At the PET-MAD-S 1.6 (machine-learned potential) level, W4Mo3 (Fmm2) shows a formation energy from the elements of 0.00 eV per atom.

According to PBE, H4MgO2Cl2 (C2/m) (on the lattice of H4FeO2Cl2) has an average nearest-neighbor distance of 1.376 angstrom and a ⟨d⟩ from the Mg site to its 2 NNs of 2.047 angstrom.

According to vdW-DF-cx, ordered Ge0.5Si0.5O2 (Cmmm) has a V/N of 8.8 Å³/atom.

According to HSE06@PBE, In3TeSeS (Cm) (at 1.5 gigapascals) has a computed smallest direct gap of 0.956 eV.

According to LDA, AlBAs2 (P-3m1) has a formation energy from the elements of 0.17 eV per atom.

At the GFN1-xTB (tight binding) level, ScB5P6 (Amm2) (using the AlB5P6 cell parameters) (remark: doubtful: so small a gap may close between the k-points) shows a computed E_gap of 0.03 eV.

At the revPBE level, FeCo6Pt (P4/mmm) ((110)-plane biaxial strain: +1.5%) shows a magnetic moment per atom of 1.61 μ_B/atom.

At the LDA level, CdI2-type CoBr2 shows a maximum site-projected spin moment of 2.335 μB. Experimentally, it has an ordered moment of 2.8 μB (hexagonal, for Co, neutron diffraction).

According to PBEsol, a 2D sheet of NbSnS4 has a work function φ of 5.67 eV.

At the PBE level, SnPtSe4 (P-3m1) (remark: doubtful: it includes the strain energy of another functional's geometry) shows a formation energy from the elements of -0.33 eV per atom.

At the GFN1-xTB (tight binding) level, α-Ti (P6_3/mmc) (uniaxial strain ε = +2.25% along [0001]) shows an elastic strain energy of 5.762 meV atom⁻¹ and an applied uniaxial stress (σ > 0 for tension) of 3.524 GPa.

According to PBE, ordered W0.5Mo0.5N (P6_3/mmc) (uniaxial strain ε = +2% along [1-100]) has a near-Fermi-level density of states (DOS, window half-width ≈ 0.2 eV) of 0.361 states/eV per atom.

At the PBEsol level, Cu2CoSnSe4 (Fmm2) (at 3 GPa) shows a distance from Sn to its farthest first-shell neighbor of 2.606 angstrom and a relative volume change of -3.916 %.

At the HSE06@PBE level, ordered Ga1.5Al0.5S3 (Cm) shows a computed smallest direct gap of 2.052 eV.

At the r2SCAN+D3(BJ)-ATM level, ZnIn2SnO6 (P-6m2) shows a V/N of 12.6 Å³/atom.

According to PBE, InAl2P3 (P3m1) (at 8 gigapascals) has a lowest zone-center optical phonon frequency (negative if imaginary) of 52.64 cm⁻¹ and an average electronic part of the relative permittivity of 8.658.

According to PBEsol, Mn2PdNi5 (Pmmm) has a V/N of 11.4 Å³/atom.

At the MACE-MPA-0 (machine-learned potential) level, LiBiO3 (R-3) (remark: without LO-TO splitting) shows an ω_max(Γ) of 558 cm⁻¹.

At the HSE06@PBE level, HgBe3S2Se2 (Pmm2) shows a computed E_gap of 2.36 eV.

According to PBE, ZrRuN2 (R-3m) ((0001)-plane biaxial strain: +2%) has a lattice constant a of 3.384 angstrom, a lattice parameter c of 13.25 angstrom, a density of 8.350 g/cm^3, an average nearest-neighbor distance of 2.224 angstrom, a shortest N–neighbor distance in the first coordination shell of 2.202 angstrom and a distance from N to its farthest first-shell neighbor of 2.289 angstrom.

At the MACE-MPA-0 (machine-learned potential) level, CaZrNi2Pb (Cmmm) (at 2 gigapascals) shows a V/N of 19.0 Å³/atom.

At the PBEsol level, Pb4HgS4Se (Cm) shows an electron effective mass of 0.21 m0.

According to PBE, Heusler TiAlRu2 (Fm-3m) has a bulk modulus of 211 GPa.

At the SevenNet-0+D3(BJ) (machine-learned potential) level, trigonal Te (P3_121) ((10-10)-plane biaxial strain: +0.5%) (remark: doubtful) shows a V/N of 31.0 Å³/atom. In the lab, unstrained Te (P3121) shows a volume of 34.00 Å³/atom (diffraction).